DFT results

## ZnGeN2 (zinc germanium nitride) [P3m1]
PBE results
average volume per atom: 12.0 A^3/atom
experiment: ZnGeN2 (Pna21): volume = 11.40 Å³/atom (diffraction)

## Hf6AlSiC4 [P-6m2]
PBE results
average volume per atom: 15.0 A^3/atom

## Pb2HfNbO6 [P4/mmm], +2.4% biaxial strain in the (110) plane
MACE-MPA-0 (machine-learned potential) results
average volume per atom: 14.5 A^3/atom

## Sr2OCl2 [Cmmm]
PBE results
average volume per atom: 24.7 A^3/atom

## La2NiZnSb4 [P-4m2], at 4 GPa
PBEsol results
average volume per atom: 22.9 A^3/atom

## PtPdSe4 [P21/c]
PBEsol results
average volume per atom: 21.8 A^3/atom

## GeZnO2 [P3m1]
PBEsol results
average volume per atom: 14.3 A^3/atom

## Nb3C2 [P63/mmc]
MACE-MPA-0 (machine-learned potential) results
average volume per atom: 13.5 A^3/atom

## hexagonal-diamond Ge [P63/mmc], -2.25% uniaxial strain along [11-20]
PBE results
average volume per atom: 23.6 A^3/atom
experiment: unstrained Ge (Fd-3m): volume = 22.63 Å³/atom (298 K, diffraction)

## Co2CuPtAl4 [P1], +0.8% uniaxial strain along [001]
PET-OMAD-S (machine-learned potential) results
average volume per atom: 12.8 A^3/atom

## GeSb2Se4 [I-4m2], at 6 GPa
revPBE results
average volume per atom: 25.4 A^3/atom

## NiCoSi [Pnma]
PBE results
average volume per atom: 10.9 A^3/atom